Computed values

r2SCAN+rVV10 predicts that CsAuCl2 (I4/mcm) has a volume of 32.4 A^3/atom.

r2SCAN+U gives K2NaNi3O6 (C2/m) a volume of 11.1 A^3/atom.

DFT (r2SCAN) predicts that NaHS (R3m) has a volume of 16.9 A^3/atom.

rev-vdW-DF2 predicts that HfIrSb (Pnma) has a volume of 19.7 A^3/atom.

DFT (r2SCAN) predicts that Li2Mg3Si2 (R3m) has a volume of 18.2 A^3/atom.

r2SCAN+rVV10 predicts that SiNHCl7 (P1) has a volume of 26.0 A^3/atom.

DFT-PBE predicts that B6P2O11 (C2) has a volume of 21.6 A^3/atom.

hybrid DFT (HSE06) predicts that CaCuP (P63/mmc) has a volume of 18.6 A^3/atom.

DFT (r2SCAN) predicts that CaLu3Au4 (Im-3m) has a volume of 21.8 A^3/atom.

r2SCAN+rVV10 gives SrGaSn (P63/mmc) a volume of 27.9 A^3/atom. In experiments on it, the volume is 27.91 Å³/atom (diffraction).

DFT-PBE predicts that SnS8 (I-4) has a volume of 35.9 A^3/atom.

DFT (r2SCAN) predicts that LaCuSnS3 (P21/m) has a volume of 22.6 A^3/atom.

DFT (r2SCAN) gives RhNbO4 (Imma) a volume of 10.9 A^3/atom.

DFT (r2SCAN) predicts that MnBi (P63/mmc) has a volume of 24.6 A^3/atom.

DFT-PBE gives Rb2AgTaS4 (Fddd) a volume of 31.6 A^3/atom. As measured, it has a volume of 29.64 Å³/atom (diffraction).

DFT-PBE gives Cs3InBr6 (P21/c) a volume of 44.5 A^3/atom.

DFT (r2SCAN) predicts that Rb2FeVO5 (P21) has a volume of 19.1 A^3/atom.

HSE06+D3 gives CsBHBr3 (P21/c) a volume of 28.3 A^3/atom.

DFT-PBE gives MnBO3 (Pnma) a volume of 9.5 A^3/atom.

DFT (r2SCAN) gives ordered K0.5Na0.5Mn2P2 (P4/mmm) a volume of 19.0 A^3/atom.

DFT (r2SCAN) predicts that Li2GaBO4 (Pmn21) has a volume of 8.8 A^3/atom.

DFT-PBE predicts that La5Pt2Pb (I4/mcm) has a volume of 30.4 A^3/atom.

DFT (r2SCAN) predicts that LuIn (Pm-3m) has a volume of 24.7 A^3/atom.

r2SCAN+rVV10 gives BiOI (Cmcm) a volume of 25.9 A^3/atom. Measurements on BiOI (P4/nmm) find a volume of 24.16 Å³/atom (diffraction).

r2SCAN+rVV10 gives K2AsH (Cmcm) a volume of 30.7 A^3/atom.

DFT (r2SCAN) gives Sr2Lu6O11 (C2/m) a volume of 13.9 A^3/atom.

r2SCAN+U gives TiCl2F (P42/mmc) a volume of 21.7 A^3/atom.

DFT (r2SCAN) predicts that KPbNbTcO6 (F-43m) has a volume of 12.7 A^3/atom.

DFT-PBE gives Pd9Te8 (Fm-3m) a volume of 24.9 A^3/atom.

r2SCAN+rVV10 predicts that LuSbSe3 (Pnma) has a volume of 25.2 A^3/atom.

DFT (r2SCAN) gives Cs2Np3O11 (P4mm) a volume of 18.7 A^3/atom.

DFT-PBEsol predicts that Rh2CoGe (I4/mmm) has a volume of 12.8 A^3/atom.